Task: estimate the r2SCAN result for BiSb3Y4 (#13).
Answer: volume 30 Å³/atom

Task: estimate the PET-MAD-S 1.6 (machine-learned potential) result for Ag2Hf5Ta (#115) ([001] axis strained uniaxially by -2.4%).
Answer: volume 20 Å³/atom

Q: What does HSE06 give for AgB2CuSe4 (#82) (+1% (001) biaxial strain)?
A: The volume is 18 Å³/atom.

Task: estimate the PET-OMat-S (machine-learned potential) result for IrLiSnTi (#216).
Answer: volume 16 Å³/atom

Q: What does PBEsol give for CaGe2O5 (#2)?
A: The volume is 11 Å³/atom.
In experiments on it, the volume is 11.35 Å³/atom (diffraction).

Q: What does vdW-DF-cx give for ordered Hf0.5Zr0.5OSe (#25) (P = 5 GPa)?
A: The volume is 19 Å³/atom.

Task: estimate the r2SCAN+D3(BJ) result for AsB5P2Sb2 (#44).
Answer: volume 14 Å³/atom

Q: What does SevenNet-0 (machine-learned potential) give for Lu3O8 (P-62m)?
A: The volume is 16 Å³/atom.

Q: What does r2SCAN give for Al6MoW2 (#21)?
A: The volume is 15 Å³/atom.

Q: What does HSE06+D3(BJ) give for As2O9S2 (#14)?
A: The volume is 14 Å³/atom.
In the lab, it shows a volume of 14.13 Å³/atom (diffraction).

Q: What does PBEsol give for SnGe5SeTe5 (Cm) (-3% uniaxial strain along [001])?
A: The volume is 26 Å³/atom.

Q: What does PBEsol give for HfN4Sc3 (#65) ([001] axis strained uniaxially by -1%)?
A: The volume is 11 Å³/atom.

Q: What does HSE06 give for IrMoTa6W4 (#44)?
A: The volume is 17 Å³/atom.

Q: What does PBEsol give for In3Ru (#136) (+1% (110) biaxial strain)?
A: The volume is 22 Å³/atom.

Task: estimate the PBEsol result for AgSeO2F (P21/m).
Answer: volume 16 Å³/atom

Task: estimate the r2SCAN result for Co3Hf2Zn (#164).
Answer: volume 14 Å³/atom

Task: estimate the PBEsol result for MnPt2Zr (#119) (ferromagnetic alignment).
Answer: volume 16 Å³/atom

Q: What does HSE06 give for OSr (#194)?
A: The volume is 20 Å³/atom.
In the lab, OSr (Fm-3m) shows a volume of 14.99 Å³/atom (diffraction).

Q: What does r2SCAN give for Ti6Al2O (P-3m1) (at 3 GPa)?
A: The volume is 15 Å³/atom.

Task: estimate the PBEsol result for Hf2Se7Sr3 (#139).
Answer: volume 28 Å³/atom

Q: What does LDA give for Li2S4W (#121)?
A: The volume is 22 Å³/atom.

Task: estimate the r2SCAN result for Ba2PbRuS6 (#123).
Answer: volume 25 Å³/atom

Q: What does r2SCAN+SOC give for Cd2HgSeTe2 (#44)?
A: The volume is 27 Å³/atom.

Task: estimate the HSE06+D3(BJ) result for rock-salt HgS.
Answer: volume 20 Å³/atom
Experiment gives HgS (F-43m) a volume of 25.05 Å³/atom (diffraction).